Calculated properties

- K3B6O10Cl in No. 160: rev-vdW-DF2 formation enthalpy -2.50 eV atom⁻¹
- Fe3Al2Si4 in No. 63: OFR2 magnetic moment 0.00 μB/atom
- MnP-type RhGe: PET-MAD (a learned potential that was trained on r2SCAN), at its own relaxed structure and not DFT's formation enthalpy -0.57 eV atom⁻¹; vs observed: formation enthalpy = -110 kJ/mol (by direct synthesis calorimetry)
- Pt2Al3 in No. 164: hybrid DFT (HSE06) atomic volume 15.9 Å³/atom
- Ti5Ge3 in No. 193: PET-MAD (a learned potential that was trained on r2SCAN), at its own relaxed structure and not DFT's atomic volume 16.1 Å³/atom; vs observed: volume = 16.06 Å³/atom (diffraction)
- D022 TaAl3 in I4/mmm: HSE06+D3 a 3.779 Å, unit-cell edge length c 8.396 Å; vs observed: a = 3.84 Å (tI8)
- EuMnO3 in Pnma: RPBE atomic volume 11.8 Å³/atom; vs observed: volume = 11.67 Å³/atom (diffraction)
- Tl2CdSnSe4 in No. 121, at the r2SCAN+rVV10 geometry: QSGW computed minimum direct band gap 1.91 eV; vs observed: band gap = 1.39 eV (optical)
- layered LiCoO2 in R-3m: PBE+U (remark: the highest polar mode's) long-wavelength transverse optical (TO) phonon frequency 580 cm-1
- paratellurite (TeO2), r2SCAN-optimized structure: GLLB-SC computed VBM–CBM gap 4.84 eV; vs observed: optical gap = 3.5 eV
- alpha-Sn in Fd-3m: HSE06, corrected for spin-orbit coupling computed VBM–CBM gap 0.00 eV; vs observed: band gap = 0.0 eV (α, 0 K)
- CoCr2O4 spinel: HSEsol (remark: of the electrons alone, at long wavelengths) index of refraction 2.20, birefringence magnitude 0.000